Calculated properties

1. KCd2InTe4 (space group I-42m): DFT-LDA direction-averaged hole mass mh (harmonic mean) 0.240 m_0
2. delafossite YCuO2 (space group R-3m, No. 166): DFT (PBEsol) lowest zone-center optical phonon frequency (negative if imaginary) 123.4 1/cm, relative permittivity εr (electronic contribution, averaged over directions) 5.062, directionally averaged long-wavelength refractive index 2.250, optical birefringence (extraordinary minus ordinary) -0.136
3. A15 Ta3Sn: mBEEF formation energy from the elements -0.08 eV atom⁻¹
4. CuPbAsO4 (space group P-1, No. 2), biaxial ε∥ = +1.5%, (001) plane: HSE06 hybrid DFT computed band-gap energy 3.25 eV
5. HfTi2SiO8 (space group Cmm2, No. 35), external pressure of 4.5 GPa: HSE06 hybrid DFT volume 10.0 A^3/atom
6. Ti4GePN2 (space group P-6m2), on the lattice of V4GePN2: HSE06 hybrid DFT DOS near EF (about ±0.2 eV) 0.333 states/eV per atom
7. Pb3Mg3Se5Te (space group P3m1, No. 156): HSE06 hybrid DFT computed band-gap energy 1.77 eV
8. TiPdAuIn (space group F-43m, No. 216), keeping the TiPdCuIn lattice: BEEF-vdW DOS near EF (about ±0.2 eV) 0.581 states/eV per atom, Fermi-surface average of vF 4.084 10⁵ m/s
9. B3N2As (space group P3m1, No. 156): DFT (PBEsol) DOS near EF (about ±0.2 eV) 0.103 states/eV per atom
10. Na2CuNbS4 (space group I-42m, No. 121): HSEsol second-order elastic constant C44 -2.90 GPa
11. diindium trisulfide (In2S3) (space group Pbcn, No. 60): HSE06 hybrid DFT (remark: without LO-TO splitting) highest Γ-point phonon frequency 362 1/cm [measured: In2S3 (tetragonal defect spinel, I41/amd): highest zone-centre phonon 367 cm⁻¹ (Raman scattering)]
12. NiAs-type titanium monosulphide, biaxial ε∥ = -2.4%, (10-10) plane: MACE-MPA-0 (machine-learned potential) volume 14.5 A^3/atom [measured: unstrained TiS (P63/mmc): volume 15.18 Å³/atom (diffraction)]
13. In4N3P (space group Pm, No. 6): GFN1-xTB (tight binding) lowest zone-center optical phonon frequency (negative if imaginary) 45.29 1/cm
14. B8 magnesium telluride, shear strain of +4.5% between the [1-100] and [11-20] directions: r2SCAN meta-GGA average distance from each atom to its closest neighbor 2.940 Å, minimum distance from Mg to its nearest neighbors 2.940 Å, longest center-to-vertex distance in the Mg coordination polyhedron 3.011 Å
15. Cu2Pt (space group Fd-3m, No. 227): DFT (PBEsol) DOS near EF (about ±0.2 eV) 0.343 states/eV per atom, isotropically averaged Drude plasma energy 6.319 eV, ρ × λ (directional average) 9.534 10⁻¹⁶ Ω m²
16. GdOH (space group P4/nmm): DFT (PBEsol) (remark: without LO-TO splitting) highest Γ-point phonon frequency 1206 1/cm